DFT results

* AlBiO3 [P4mm, no. 99], at a pressure of 20 GPa: HSE06+BSE n at 589 nm including e–h interaction 2.676
* ordered Sn0.4Si0.2Ge0.4 [R3m, no. 160], at a pressure of 6 GPa: r2SCAN lattice parameter a 4.105 angstrom, lattice parameter c 50.89 angstrom, ρ 5.510 g/cm^3, mean nearest-neighbour (NN) spacing 2.476 angstrom, d_min(Sn–first shell) 2.513 angstrom, longest Sn–X distance (X = first-shell neighbor) 2.727 angstrom
* GeNiTi [Pnma, no. 62], -2% strain applied along the [010] axis: r2SCAN lattice parameter a 6.270 angstrom, lattice parameter b 3.650 angstrom, lattice parameter c 7.139 angstrom, ρ 7.285 g/cm^3, mean nearest-neighbour (NN) spacing 2.425 angstrom, d_min(Ge–first shell) 2.342 angstrom [experimental value: GeNiTi (Pnma): a = 6.244, b = 3.747, c = 7.147 Å (powder, experimental cell quoted from ICSD 53862, on the paper's own axes); unstrained GeNiTi (NiTiSi type, Pnma): density = 7.11 g/cm³ (293 K, X-ray density, X-ray diffraction)]
* AgBiBr8Cr2 [I422, no. 97]: r2SCAN+rVV10 (remark: not the ground state) average volume per atom 27.4 A^3/atom
* BaMgOPo [P63mc, no. 186], +3% (0001) biaxial strain: HISS+SOC average volume per atom 29.4 A^3/atom
* hexagonal CdSe, -0.5% (10-10) biaxial strain: r2SCAN average volume per atom 28.7 A^3/atom [experimental value: unstrained CdSe (P63mc): volume = 28.05 Å³/atom (diffraction)]
* LiScI4 [P2/m]: PET-OMAD-S+D3(BJ) (machine-learned potential) incompressibility 21 GPa
* BCaCu2Zn2 [P4/mmm, no. 123]: PBEsol incompressibility 98 GPa
* B3PAsSb [P3m1], at 4 GPa: PBEsol lowest optical-branch frequency at the BZ center (negative for an imaginary mode) 100.7 1/cm, average lattice thermal conductivity at room temperature 219.2 W m⁻¹ K⁻¹, 300 K lattice thermal conductivity (LTC) transverse to the c axis 269.2 W m⁻¹ K⁻¹, κL,c(300 K) 119.1 W m⁻¹ K⁻¹, average κL at room temperature (isotopically pure) 256.0 W m⁻¹ K⁻¹
* AlRh3 [I4/mmm, no. 139], same cell size and shape as Ag3Al: rev-vdW-DF2 N(E) within ~0.2 eV of EF 1.257 states/eV per atom, ⟨vF⟩ 1.800 10⁵ m/s
* Cl8Pb3Sn [Cm, no. 8]: r2SCAN hole eff. mass (directional harmonic avg.) 2.717 m_0, maximum zone-centre phonon frequency ω_max of the modelled cell 214.2 1/cm, enthalpy of mixing ΔH_mix from the P21/m end members PbCl2 and SnCl2 3.142 meV atom⁻¹
* AuBiCsRb [Ama2, no. 40]: r2SCAN lowest optical-branch frequency at the BZ center (negative for an imaginary mode) 23.30 1/cm
* AlFe4GaSn2 [Pmmm, no. 47]: LDA (remark: doubtful: it includes the strain energy of another functional's geometry) enthalpy of formation 0.02 eV per atom
* zinc-blende GaN [F-43m, no. 216], -1.5% strain applied along the [111] axis: Tersoff (force field) strain-induced change in total energy 2.569 meV atom⁻¹, σ_uniaxial (tensile > 0) -4.810 GPa
* Rb5LiSOTe [P4mm]: mBEEF theoretical energy band gap 1.66 eV
* MgZn2In2Se6 [P1], +1% biaxial strain in the (100) plane: r2SCAN average volume per atom 26.8 A^3/atom
* As3PS6 [Pm, no. 6]: rVV10 lowest optical-branch frequency at the BZ center (negative for an imaginary mode) 49.22 1/cm
* AgN2P [I-42d, no. 122]: r2SCAN+rVV10 enthalpy of formation -0.23 eV per atom
* Al6AsP5 [C222, no. 21]: GFN1-xTB (tight binding) incompressibility 70 GPa
* ordered W2Si0.25Ge0.75 [P422, no. 89]: MACE-MPA-0 (machine-learned potential) c44 111.8 GPa, Poisson's ratio from the Hill-averaged bulk and shear moduli 0.367, polycrystalline longitudinal elastic wave velocity vl 5.397 km/s, vt (polycrystal) 2.474 km/s, Debye temperature derived from elastic moduli 338.6 K
* LaRu3B2 [P6/mmm]: optB88-vdW theoretical energy band gap 0.00 eV
* orthorhombic perovskite InO3Y: r2SCAN+D3(BJ)-ATM (remark: without LO-TO splitting) highest phonon wavenumber at q = 0 (without LO–TO splitting) 635 1/cm [experimental value: InO3Y (P63cm): highest zone-centre phonon = 611 cm⁻¹ (powder, 295 K, Raman)]
* AlMoNi2 [P4/mmm, no. 123], +3% [110]/[001] shear strain: r2SCAN theoretical energy band gap 0.00 eV
* Hg3MgSeTe3 [R3m, no. 160], -0.8% (0001) biaxial strain: PET-OMat-S (machine-learned potential) strain-induced change in total energy 0.997 meV atom⁻¹, direction-averaged in-plane stress σip (positive for tension) -0.566 GPa